compound	symmetry	case	theory	remark	result	lab value
Al2NP	No. 187	at 4 GPa	PBE+D3(BJ)	-	ΔV/V0 -5.528 %	-
GeSn3O8	No. 115	-	PBEsol	-	mean atomic volume 13.0 Å³/atom	-
HfTiS4	No. 10	at 4 GPa	HSE06	doubtful: the step to a band edge, which was taken from another method's bands, may not hold here	calculated minimum direct energy gap 0.562 eV	-
Ba2CoWO6	No. 225	-	PBEsol	-	calculated bandgap energy 0.00 eV	optical gap = 2.32 eV (powder, surface photovoltage at room temperature)
CaNiSi2O6	No. 15	-1% uniaxial strain along [001]	rigid-ion Morse (force field)	-	mean atomic volume 11.1 Å³/atom	unstrained CaNiSi2O6 (C2/c): volume = 10.88 Å³/atom (diffraction)
In3GaN2As2	No. 115	-1% biaxial strain in the (100) plane	MACE-MPA-0 (machine-learned potential)	-	mean atomic volume 20.4 Å³/atom	-
AlB5N3As3	No. 5	-	PBE+D3(BJ)	-	crystal density 3.049 g/cm3; mean nearest-neighbor separation 1.635 angstrom; a-axis length 8.498 angstrom; b-axis length 4.894 angstrom; lattice parameter c 9.232 angstrom; conventional-cell β 99.36 °	-
MgZnSiO4	I212121	+4.5% shear strain between [010] and [100]	SevenNet-l3i5 (machine-learned potential)	-	strain energy per atom 4.717 meV/atom; shear stress component 2.856 GPa	-
CuC5As3H4S	No. 4	at 4 GPa	r2SCAN+rVV10	-	mean atomic volume 12.0 Å³/atom	-
Fe3Sn	No. 194	no spin	r²SCAN	doubtful: it includes the strain energy of another functional's geometry	E − EFM (reference started ferromagnetic) 1020 meV per Fe atom	-
MoSTe	R3m	+2% uniaxial strain along [1-100]	r2SCAN+D3(BJ)	-	mean atomic volume 21.3 Å³/atom	-
V2FeAu	P4/mmm	at 16 GPa	PBEsol	-	electronic DOS in a window of about ±0.2 eV centered on the Fermi energy 1.310 states/eV per atom; mean carrier speed at the Fermi energy 2.635 10⁵ m/s; spin polarization around the Fermi energy 9.32 %; maximum local spin moment 0.772 μ_B	-
SrCaRu2O6	No. 123	at 8 GPa	MACE-MPA-0 (machine-learned potential)	-	mean atomic volume 11.9 Å³/atom	-
Ge3Si	No. 115	-	SevenNet-0 (machine-learned potential)	-	minimum optical phonon frequency ω_min at the Γ point (imaginary modes negative) 55.64 1/cm	-
MgZnO2	R-3m	+3% uniaxial strain along [0001]	PBE0@PBE	-	calculated bandgap energy 4.64 eV	Mg0.5Zn0.5O (alloy): band gap = 4.5 eV (film, metastable solid solution)
RuTi2	No. 225	-	PBE	-	mean atomic volume 18.1 Å³/atom	-
HfSnO4	No. 59	-	SCAN	-	calculated bandgap energy 2.51 eV	-
zinc-blende ZnS	-	-	PBEsol	-	mean atomic volume 19.2 Å³/atom	volume = 20.51 Å³/atom (diffraction)
Ba2ZrTiSe6	No. 25	-	PBE	-	a-axis length 5.179 angstrom; b-axis length 10.24 angstrom; lattice parameter c 5.272 angstrom; crystal density 5.271 g/cm3; mean nearest-neighbor separation 2.728 angstrom; shortest center-to-vertex distance in the Zr coordination polyhedron 2.558 angstrom	-
La2RuAlO6	P4/mmm	at 5 GPa	PBE	-	electronic DOS in a window of about ±0.2 eV centered on the Fermi energy 0.341 states/eV per atom; spin polarization around the Fermi energy -5.75 %	-
CrMoCN	No. 156	-	HSE06	-	calculated bandgap energy 0.00 eV	-
Hf2SSe3	No. 156	-1.5% biaxial strain in the (0001) plane	PBE+D3(BJ)	doubtful: the gap is so narrow that the bands may be crossed or inverted	calculated minimum direct energy gap 1.153 eV	unstrained Hf2SSe3 (alloy, P-3m1): band gap = 1.35 eV (300 K, optical absorption edge)
Janus SnSSe	No. 156	+0.75% biaxial strain in the (0001) plane	LDA (VWN)	-	CBM effective mass 0.30 mₑ	-
SrY2CoO5	No. 71	spins alternating (110) planes	HSE06	-	net magnetization 0.00 μB/atom	-